Computed values

| formula | space group | case | functional | remark | intrinsic resistivity at 300 K [micro-ohm cm] | measured |
|---|---|---|---|---|---|---|
| Ca<sub>2</sub>GaSn | Amm2, #38 | - | DFT-r2SCAN | - | 38 | - |
| ordered Ba<sub>2</sub>As<sub>0.5</sub>P<sub>0.5</sub> | P4/mmm, #123 | - | DFT-r2SCAN | - | 61 | - |
| NiZnGe | P4/nmm | - | DFT-PBEsol | - | 14 | - |
| Rh | P6<sub>3</sub>/mmc, #194 | -1% biaxial strain in the (0001) plane | DFT-PBEsol | - | 7 | unstrained Rh (fcc, Fm-3m): resistivity 4.3 μΩ cm (273 K) |
| ZrNbCu2Si4 | P4mm | - | DFT-PBEsol | - | 21 | - |
| W<sub>2</sub>RhCu | I4/mmm, #139 | - | DFT-PBEsol | - | 51 | - |
| La2Sc2Sn2N | I4/mmm | - | DFT-r2SCAN | doubtful | 139 | - |
| NbMo | Imma, #74 | - | DFT-r2SCAN | - | 6 | - |
| SrGe<sub>3</sub>Si | I4mm, #107 | - | DFT-r2SCAN | - | 20 | - |
| Sc<sub>3</sub>AlO | P6<sub>3</sub>/mmc, #194 | - | DFT-PBEsol | - | 90 | - |
| YHfPt<sub>4</sub>Si<sub>2</sub> | P-6m2, #187 | - | DFT-r2SCAN | - | 13 | - |
| CoPtSi<sub>4</sub> | P4/mmm, #123 | at 9 GPa | DFT-PBEsol | - | 13 | - |
| ZrTiGe2Si2 | C2 | - | DFT-r2SCAN | - | 15 | - |
| ScZr2N | Cmmm | - | DFT-PBEsol | - | 22 | - |
| LaIr | Cmcm, #63 | - | DFT-PBEsol | - | 32 | - |
| NbRh<sub>2</sub>Pt | P4/mmm, #123 | - | DFT-r2SCAN | - | 18 | - |
| Hf<sub>3</sub>NbCN<sub>3</sub> | P3m1, #156 | on the lattice of Hf3ZrCN3 | DFT-PBEsol | - | 56 | - |
| Nb4AlSiC2 | P-6m2 | - | DFT-PBEsol | - | 15 | - |
| WCu | P4/mmm | - | DFT-PBEsol | - | 12 | - |
| Ni2AuAl | P4/mmm | - | DFT-r2SCAN | - | 22 | - |
| BaAuSn | P63/mmc | - | DFT-PBEsol | - | 100 | - |
| HfNbCGa | P6<sub>3</sub>mc, #186 | on the lattice of HfNbCSn | DFT-PBEsol | - | 31 | - |
| Zr4CN3 | I4/mmm | - | DFT-r2SCAN | - | 15 | - |
| PdAu | R-3m, #166 | - | DFT-r2SCAN | - | 4 | PdAu (alloy, Fm-3m): resistivity 23.53 μΩ cm (293 K, recommended value from a critical evaluation of measurements) |
| Mg<sub>3</sub>Y<sub>3</sub>CuSi<sub>2</sub> | P-62m, #189 | - | DFT-r2SCAN | doubtful | 66 | - |
| LaTaGe | P4/nmm, #129 | on the lattice of LaZrGe | DFT-PBEsol | - | 63 | - |
| MgTi<sub>2</sub>C | R3m, #160 | - | DFT-PBEsol | - | 24 | - |
| ordered Ga<sub>0.25</sub>Al<sub>0.75</sub> | Cmmm, #65 | - | DFT-r2SCAN | - | 4 | - |
| ordered Hf<sub>0.5</sub>Ti<sub>0.5</sub>Al | P4/mmm, #123 | - | DFT-PBEsol | - | 23 | - |
| SrPd<sub>7</sub> | Fm-3m, #225 | on the lattice of CaPd7 | DFT-PBEsol | - | 17 | - |
| Nb2N | Pnnm | - | DFT-PBEsol | - | 18 | Nb2N (β, hexagonal close-packed, P63/mmc): resistivity 142 μΩ cm |
| Ti2GaN | R3m | on the lattice of Ti2AlN | DFT-PBEsol | - | 23 | - |